Calculated properties

## Cu₂STe [P-4m2, No. 115], (100) plane strained biaxially by +2.4%
DFT (r2SCAN) results
lattice constant c: 5.823 Å
density: 5.672 g/cm³
mean distance to the nearest neighbour: 2.322 Å
shortest distance from S to its first shell of neighbours: 2.241 Å
longest distance from S to its first shell of neighbours: 2.241 Å
strain normal to the (100) plane: -3.058 %

## TiVSi [P4/nmm], -1% uniaxial strain along [100]
DFT (r2SCAN) results
lattice constant c: 6.938 Å
density: 4.885 g/cm³
mean distance to the nearest neighbour: 2.536 Å
shortest distance from V to its first shell of neighbours: 2.494 Å
longest distance from V to its first shell of neighbours: 2.538 Å
mean transverse strain: 0.554 %

## W₂TiMoTe₈ [P-6m2, No. 187], uniaxial [11-20] strain of +0.75%
r2SCAN+rVV10 results
lattice constant c: 28.20 Å
density: 8.060 g/cm³
mean distance to the nearest neighbour: 2.734 Å
shortest distance from Te to its first shell of neighbours: 2.727 Å
longest distance from Te to its first shell of neighbours: 2.753 Å
mean transverse strain: -0.183 %

## MnCoNi4 [Pmm2]
DFT (r2SCAN) results
remark: doubtful: two programs disagree under PBEsol
lattice constant c: 7.571 Å

## Sc₂LaCu [P4mm, No. 99]
DFT (r2SCAN) results
remark: doubtful: two programs disagree under PBEsol
lattice constant c: 8.370 Å

## NaBiSn₂O₆ [R3, No. 146]
hybrid DFT (HSE06) results
remark: doubtful: two programs disagree under PBEsol
lattice constant c: 14.02 Å

## 2H-SnS2 [P-3m1], -1.6% biaxial strain in the (10-10) plane
HSE06+D3 results
lattice constant c: 5.980 Å
density: 4.454 g/cm³
mean distance to the nearest neighbour: 2.542 Å
shortest distance from Sn to its first shell of neighbours: 2.542 Å
longest distance from Sn to its first shell of neighbours: 2.568 Å
strain normal to the (10-10) plane: 0.504 %
expt.: unstrained SnS2 (CdI2 type, P-3m1): a = 3.639, c = 5.884 Å; unstrained SnS2 (hexagonal, P-3m1): density 4.5 g/cm³

## Ba₃SrTa₂O₉ [P-3m1, No. 164], (10-10) plane strained biaxially by +2.4%
hybrid DFT (HSE06) results
lattice constant c: 7.808 Å
density: 6.927 g/cm³
mean distance to the nearest neighbour: 2.166 Å
shortest distance from Sr to its first shell of neighbours: 2.410 Å
longest distance from Sr to its first shell of neighbours: 2.459 Å
strain normal to the (10-10) plane: -1.454 %
expt.: unstrained Ba3SrTa2O9 (P-3m1): a = 5.95, c = 7.47 Å (powder)

## stannite Cu2ZnSiTe4 [I-42m], +2.4% biaxial strain in the (100) plane
DFT (r2SCAN) results
lattice constant c: 12.19 Å
density: 5.593 g/cm³
mean distance to the nearest neighbour: 2.589 Å
shortest distance from Te to its first shell of neighbours: 2.575 Å
longest distance from Te to its first shell of neighbours: 2.689 Å
strain normal to the (100) plane: -2.673 %
expt.: unstrained Cu2ZnSiTe4 (stannite, I-42m): density 5.77 g/cm³ (300 K, X-ray); unstrained Cu2ZnSiTe4 (tetragonal, I-42m): c = 11.797 Å

## NiAs-type titanium monosulfide, (10-10) plane strained biaxially by -1.6%
DFT (r2SCAN) results
lattice constant c: 6.313 Å
density: 4.546 g/cm³
mean distance to the nearest neighbour: 2.455 Å
shortest distance from S to its first shell of neighbours: 2.455 Å
longest distance from S to its first shell of neighbours: 2.470 Å
strain normal to the (10-10) plane: 1.679 %
expt.: unstrained TiS (NiAs type, P63/mmc): a = 3.28, c = 6.421 Å; unstrained TiS (hexagonal, P63/mmc): density 4.46 g/cm³ (theoretical density)

## Nb₃Au₂ [I4/mmm, No. 139], uniaxial [100] strain of -1.5%
DFT (r2SCAN) results
lattice constant c: 15.34 Å
density: 12.68 g/cm³
mean distance to the nearest neighbour: 2.840 Å
shortest distance from Au to its first shell of neighbours: 2.839 Å
longest distance from Au to its first shell of neighbours: 3.429 Å
mean transverse strain: 0.575 %
expt.: unstrained Nb3Au2 (I4/mmm): a = 3.38, c = 15.18 Å (diffraction)

## Au₂SnSb [R-3m, No. 166], (11-20) plane strained biaxially by +0.75%
DFT (r2SCAN) results
lattice constant c: 19.35 Å
density: 11.35 g/cm³
mean distance to the nearest neighbour: 2.843 Å
shortest distance from Sb to its first shell of neighbours: 2.846 Å
longest distance from Sb to its first shell of neighbours: 2.867 Å
strain normal to the (11-20) plane: -0.980 %

## GaBP2 [R3m], +1.5% uniaxial strain along [1-100]
r2SCAN+D3(BJ) results
lattice constant c: 17.51 Å
density: 3.752 g/cm³
mean distance to the nearest neighbour: 2.069 Å
shortest distance from P to its first shell of neighbours: 1.955 Å
longest distance from P to its first shell of neighbours: 2.327 Å
mean transverse strain: -0.249 %

## ZnAl₂SnO₆ [P-3m1, No. 164]
r2SCAN+D3(BJ) results
remark: doubtful
lattice constant c: 13.46 Å

## HfN₂O₆F₂ [P-3m1, No. 164]
HSE06+D3 results
remark: doubtful: two programs disagree under rVV10
lattice constant c: 5.984 Å

## ThSi2-type yttrium disilicide [I4₁/amd, No. 141], uniaxial [100] strain of +1.5%
DFT (r2SCAN) results
lattice constant c: 14.43 Å
density: 4.171 g/cm³
mean distance to the nearest neighbour: 2.586 Å
shortest distance from Si to its first shell of neighbours: 2.344 Å
longest distance from Si to its first shell of neighbours: 2.385 Å
mean transverse strain: -0.550 %
expt.: unstrained YSi2 (alpha-ThSi2 type, I41/amd): a = 4.04, c = 13.42 Å; unstrained YSi2 (tetragonal, I41/amd): density 4.39 g/cm³ (theoretical density)

## Ru3Pt2Ni [P4/mmm], -0.75% biaxial strain in the (100) plane
DFT (r2SCAN) results
lattice constant c: 11.21 Å
density: 15.45 g/cm³
mean distance to the nearest neighbour: 2.595 Å
shortest distance from Pt to its first shell of neighbours: 2.666 Å
longest distance from Pt to its first shell of neighbours: 2.746 Å
strain normal to the (100) plane: 0.648 %

## Pb₃SnTi₂O₉ [P4mm, No. 99]
hybrid DFT (HSE06) results
remark: doubtful: two programs disagree under PBEsol
lattice constant c: 14.17 Å

## GePTe₃ [R-3, No. 148], (0001) plane strained biaxially by +3%
rVV10 results
remark: doubtful
lattice constant c: 20.64 Å
shortest distance from Te to its first shell of neighbours: 2.690 Å
longest distance from Te to its first shell of neighbours: 2.697 Å

## KAg₂SbSe₄ [I-42m, No. 121], (100) plane strained biaxially by +0.5%
DFT (r2SCAN) results
lattice constant c: 9.058 Å
density: 4.954 g/cm³
mean distance to the nearest neighbour: 2.651 Å
shortest distance from K to its first shell of neighbours: 3.336 Å
longest distance from K to its first shell of neighbours: 3.336 Å
strain normal to the (100) plane: -0.584 %

## CaPdAlSi₂ [I-4m2, No. 119], (100) plane strained biaxially by +3.6%
DFT (r2SCAN) results
lattice constant c: 10.91 Å
density: 4.149 g/cm³
mean distance to the nearest neighbour: 2.602 Å
shortest distance from Ca to its first shell of neighbours: 3.137 Å
longest distance from Ca to its first shell of neighbours: 3.475 Å
strain normal to the (100) plane: -2.379 %

## LuAgSSe [R-3m], +1.5% biaxial strain in the (11-20) plane
DFT (r2SCAN) results
lattice constant c: 33.85 Å
density: 7.213 g/cm³
mean distance to the nearest neighbour: 2.687 Å
shortest distance from Se to its first shell of neighbours: 2.759 Å
longest distance from Se to its first shell of neighbours: 3.152 Å
strain normal to the (11-20) plane: -2.060 %

## Cu4As [I4/m], -1.2% uniaxial strain along [110]
DFT (r2SCAN) results
lattice constant c: 3.717 Å
density: 8.759 g/cm³
mean distance to the nearest neighbour: 2.530 Å
shortest distance from As to its first shell of neighbours: 2.533 Å
longest distance from As to its first shell of neighbours: 2.657 Å
mean transverse strain: 0.495 %

## gamma-InSe [R3m], -0.8% uniaxial strain along [11-20]
r2SCAN+D3(BJ) results
lattice constant c: 25.36 Å
density: 5.462 g/cm³
mean distance to the nearest neighbour: 2.640 Å
shortest distance from In to its first shell of neighbours: 2.640 Å
longest distance from In to its first shell of neighbours: 2.786 Å
mean transverse strain: 0.218 %
expt.: unstrained InSe (rhombohedral, R3m): c = 25 Å, density 5.53 g/cm³